## Li2CdSiSe4 (I-4), +1.2% biaxial strain in the (001) plane
LDA results
calculated smallest direct gap: 2.417 eV

## Cs1 F6 K1 Pt1 (F-43m)
GW (G₀W₀@PBEsol) results
calculated smallest direct gap: 6.876 eV

## O2 Si1 (C222<sub>1</sub>), +1% biaxial strain parallel to (001)
HSE06@PBE results
calculated smallest direct gap: 7.469 eV
experimental value: unstrained O2 Si1 (P42/mnm): optical gap 8.75 eV (single crystal, 290 K, optical absorption threshold)

## Li2 Mo1 O6 Zr1 (R3)
r2SCAN results
calculated smallest direct gap: 3.033 eV

## Al1 Ga3 P4 (P-4m2)
GW (G₀W₀@PBEsol) results
calculated smallest direct gap: 2.134 eV

## Hf1 O8 Ti1 Zr2 (Pmm2)
revPBE results
calculated smallest direct gap: 2.333 eV

## zinc-blende ZnO
GW (G₀W₀@PBE) results
calculated smallest direct gap: 1.745 eV
experimental value: band gap 3.27 eV (zinc blende)

## zinc-blende BN, -2% biaxial strain parallel to (001)
LDA results
calculated smallest direct gap: 8.646 eV
experimental value: BN (hexagonal (layered), P63/mmc): smallest direct gap 6.42 eV (film, 300 K, photocurrent excitation spectroscopy)

## Be2Zn3Se2Te3 (R3m)
PBEsol+U results
calculated smallest direct gap: 0.894 eV

## wurtzite CdSe (P6<sub>3</sub>mc)
GW (G₀W₀@PBE) results
calculated smallest direct gap: 1.132 eV
experimental value: band gap 1.8 eV (0 K)

## Mo1 S4 W1 (P-6m2), uniaxially strained by +2% along [11-20]
r2SCAN results
calculated smallest direct gap: 1.577 eV
experimental value: unstrained Mo1 S4 W1 (alloy, P63/mmc): smallest direct gap 1.92 eV (80 K, reflectance)

## Ga1 N2 Y1 (R-3m)
PW91 results
calculated smallest direct gap: 1.592 eV